PtTl2 [I4/mcm]; r2SCAN; bulk modulus: 75 GPa
BiFeO3 [Pna21]; HSE06; largest atomic moment: 3.79 μB; magnetisation: 0.00 T; lead of parallel spins over the best other order: -136 meV per magnetic atom [experimental value: BiFeO3 (rhombohedral R3c): saturation magnetisation 0.0149 T (film, 298 K, weak ferromagnetism, maximum field 30 kOe, substrate contribution subtracted, magnetic hysteresis loop); BiFeO3 (rhombohedrally distorted perovskite, R3c): ordered moment 4.11 μB (single crystal, for Fe)]
PbTeO3 [P41]; r2SCAN; electronic permittivity by r2SCAN: 4.85
Li11Ni5Ge4O17F3 [P-1]; r2SCAN; largest atomic moment: 1.62 μB; magnetisation: 0.00 T; lead of parallel spins over the best other order: -82 meV per magnetic atom
Ag6Ge4Si4BP13 [I-4]; r2SCAN; energy of formation: -0.1 eV per atom
Tl4PbBi3 [I4/mmm]; r2SCAN; volume: 32 Å³ per atom
CuAl2Si2As5 [P1]; r2SCAN; density: 4.25 g/cm³; energy above competing phases: 12 meV/atom; cohesive energy: 3.78 eV/atom
ZnBeTe2 [P3m1]; r2SCAN; volume: 26 Å³ per atom
VO [P63/mmc], gap: HSE06, wavelength: 589, thickness: 500; r2SCAN+U with independent particles and HSE06's gap, at 589 nm; refractive index at 589 nm, if that lies below the direct gap: 2.54; birefringence at 589 nm, if that lies below the direct gap: 0.183
NaBaNb2O5N [Cm]; r2SCAN; density: 5.42 g/cm³; energy above competing phases: 49 meV/atom; cohesive energy: 6.10 eV/atom
WMoS4 [Pmma]; r2SCAN+D4; energy of formation: -1.0 eV per atom
CuMg2Se6 [P21/c]; r2SCAN+rVV10; shear modulus: 30 GPa; Young's modulus: 77 GPa